Computed values

With HSE06, we obtain for the (100) Fr2SnI4 surface (I4/mmm) (6.1 Å film) a mean distance to the nearest neighbour of 3.301 Å, a distance between the film's outermost nuclei of 3.257 Å and a shortest distance between two atoms of 2.956 Å.

With PBEsol+D3(BJ), we obtain for a sheet of Ga2TeSe (C2/m) (2 layers) an ionization potential of 4.96 eV.

Calculations on the (110) B2 ScPt surface (6.9 Å film) with PBEsol yield a work function of 3.78 eV.

With r2SCAN+D4, we obtain for the (11-20) ordered In0.75Ga0.25As surface (P3m1) (4.2 Å film) an ionization potential of 5.61 eV.

With vdW-DF-cx, we obtain for Se_P (site 1 of 2) in LaYIr2P2O2 (P4mm) (1 in 8) a density of states within about 0.4 eV of the Fermi level of 0.250 states/eV per atom.

With HISS, we obtain for CoCl3 (C2/m) (remark: doubtful) a hole mass (harmonic mean over directions) of 1.202 m_e.

With r2SCAN+SOC, we obtain for La substituting for Ta in C40 TaSi2 (P6422) (1 in 18) (remark: doubtful: it includes the strain energy of another functional's geometry) a substitution energy of 4.08 eV.

With MACE-MPA-0 (machine-learned potential), we obtain for ScHfRuCo (P4mm) a volume of 16.3 Å³ per atom.

With HISS, we obtain for neutral V_Si (site 1 of 3) in Ca2TaPt3Si4 (P-4m2) (40-atom cell) a density of states within about 0.4 eV of the Fermi level of 0.311 states/eV per atom.

With LDA, we obtain for Li2ZnSi (P63/mmc) a volume of 14.8 Å³ per atom. In experiments on Li2ZnSi (P-3m1), the volume is 16.06 Å³/atom (diffraction).

With r²SCAN, we obtain for the (10-11) surface of Fe3AlGe (R-3m) (4.2 Å film) (remark: doubtful) a work function of 4.50 eV.

With PBEsol, we obtain for the (010) Y3Sc2InN6 surface (Cmmm) (14.2 Å film) a computed smallest direct gap of 0.262 eV.

Calculations on a thin film exposing the (100) face of MgSnN2 (about 9 Å thick ({10-10} on the underlying hexagonal axes)) with r²SCAN yield an ionization potential of 4.90 eV.

Calculations on neutral N_i in LaY3Te4 (Cmmm) (48-atom cell) with HSE06 yield a density of states within about 0.4 eV of the Fermi level of 0.487 states/eV per atom.

Calculations on the (100) surface of CaAuBi2 (I4/mmm) (11.7 Å film) with r²SCAN yield a surface energy of 0.49 J/m².

Calculations on CaLa2Ni4Ga2 (C2/m) with r²SCAN (remark: doubtful: it includes the strain energy of another functional's geometry) yield a formation energy of -0.46 eV per atom.